We ran PET-OMat-S+D3(BJ) (machine-learned potential) on In4Se3S in P3m1 (remark: without LO-TO splitting) and found that its top zone-centre optical mode is 258 1/cm.
When marcasite-type iron diselenide in #58 is calculated with PBEsol (remark: without LO-TO splitting), the top zone-centre optical mode is 327 1/cm.
When Nb2WMo in Cmm2 is calculated with PET-MAD-S 1.6 (machine-learned potential) (remark: without LO-TO splitting), the top zone-centre optical mode is 205 1/cm.
When RbYAl8 in C2/m is calculated with PET-OMAD-S (machine-learned potential) (remark: without LO-TO splitting), the top zone-centre optical mode is 377 1/cm.
When trigonal CdZnSeTe in #156 (-0.5% biaxial strain in the (0001) plane) is calculated with PET-OMat-S (machine-learned potential) (remark: without LO-TO splitting), the top zone-centre optical mode is 170 1/cm.
We ran LDA on hexagonal PbS (lead sulfide) in #186 (remark: without LO-TO splitting) and found that its top zone-centre optical mode is 246 1/cm. Measurements on PbS (Fm-3m) find a highest zone-centre phonon of 65.04 cm⁻¹ (300 K, zone-centre TO phonon).
We ran r2SCAN on SrHg in Pm-3m (remark: without LO-TO splitting) and found that its top zone-centre optical mode is 87 1/cm.
We ran PET-OMAD-S (machine-learned potential) on rhombohedral Li4AgCl5 in #166 (remark: without LO-TO splitting) and found that its top zone-centre optical mode is 395 1/cm.
When trigonal TaSnSe4 in #164 is calculated with PBE+D3(BJ) (remark: without LO-TO splitting), the top zone-centre optical mode is 269 1/cm.
We ran MACE-MPA-0 (machine-learned potential) on monoclinic In4Ga3BN8 in #6 (remark: without LO-TO splitting) and found that its top zone-centre optical mode is 903 1/cm.
When rock-salt zirconium nitride in #225 (+3% biaxial strain in the (001) plane, other dimensions held) is calculated with RPBE (remark: without LO-TO splitting), the top zone-centre optical mode is 450 1/cm.
When a two-dimensional crystal of BN (boron nitride) (+3% biaxial strain in its plane) is calculated with PBE (remark: without LO-TO splitting), the top zone-centre optical mode is 1185 1/cm.
When tetragonal InAl2P3 in #119 is calculated with PBEsol (remark: without LO-TO splitting), the top zone-centre optical mode is 428 1/cm.
We ran rigid-ion Morse (force field) on orthorhombic Sr2ZrSnO6 in #38 (remark: doubtful; without LO-TO splitting) and found that its top zone-centre optical mode is 918 1/cm.
When monoclinic Ge3Si in #12 is calculated with GFN1-xTB (tight binding) (remark: without LO-TO splitting), the top zone-centre optical mode is 421 1/cm.
We ran rev-vdW-DF2 on hexagonal MoZrSe4 in #187 (remark: without LO-TO splitting) and found that its top zone-centre optical mode is 318 1/cm.
When tetragonal CdPbS2 in #123 (at 4 GPa) is calculated with PBE (remark: without LO-TO splitting), the top zone-centre optical mode is 203 1/cm.
When a two-dimensional crystal of TaS2 (tantalum disulfide) is calculated with PBEsol (remark: without LO-TO splitting), the top zone-centre optical mode is 375 1/cm.
We ran LDA on rhombohedral CuGaAsCl in #160 (remark: without LO-TO splitting) and found that its top zone-centre optical mode is 318 1/cm.
When tetragonal SrPbTi2O6 in #123 is calculated with PBEsol (remark: without LO-TO splitting), the top zone-centre optical mode is 723 1/cm.
When trigonal GaYN2 in #156 is calculated with PBE (remark: without LO-TO splitting), the top zone-centre optical mode is 606 1/cm.
When trigonal GaAlP2 in #156 (at 1.5 GPa) is calculated with SevenNet-l3i5+D3(BJ) (machine-learned potential) (remark: without LO-TO splitting), the top zone-centre optical mode is 430 1/cm.
We ran PBE+D3 on Al2NP in R3m (+1% uniaxial strain along [11-20], other dimensions held) (remark: without LO-TO splitting) and found that its top zone-centre optical mode is 636 1/cm.
We ran PBE on GaAlSb2 in R3m (+1.5% biaxial strain in the (0001) plane, other dimensions held) (remark: without LO-TO splitting) and found that its top zone-centre optical mode is 300 1/cm.
When monoclinic Co2Ni2GeSi3 in #6 is calculated with GFN1-xTB (tight binding) (remark: without LO-TO splitting), the top zone-centre optical mode is 382 1/cm.
When tetragonal Pb2CaTa3O9 in #123 is calculated with MACE-MPA-0 (machine-learned potential) (remark: without LO-TO splitting), the top zone-centre optical mode is 639 1/cm.
We ran PBEsol on cubic strontium titanate (+3% biaxial strain in the (001) plane, other dimensions held) (remark: without LO-TO splitting) and found that its top zone-centre optical mode is 499 1/cm. When unstrained SrTiO3 (cubic perovskite, Pm-3m) is measured, the highest zone-centre phonon is 546.1 cm⁻¹ (single crystal, 300 K, FTIR reflectivity).
We ran SevenNet-l3i5 (machine-learned potential) on trigonal AuInSe2 in #156 (remark: without LO-TO splitting) and found that its top zone-centre optical mode is 177 1/cm.
We ran PBE+D3(BJ) on orthorhombic BeF2 (beryllium fluoride) in #72 (remark: without LO-TO splitting) and found that its top zone-centre optical mode is 1059 1/cm.
When PtTe2 in P-3m1 (-0.5% biaxial strain in the (10-10) plane) is calculated with MACE-MPA-0 (machine-learned potential) (remark: without LO-TO splitting), the top zone-centre optical mode is 161 1/cm.
We ran r2SCAN on θ-CuGa2 in #123 (-2.25% biaxial strain in the (001) plane) (remark: without LO-TO splitting) and found that its top zone-centre optical mode is 249 1/cm.
When a two-dimensional crystal of ZrTe2I2 is calculated with r2SCAN (remark: without LO-TO splitting), the top zone-centre optical mode is 235 1/cm.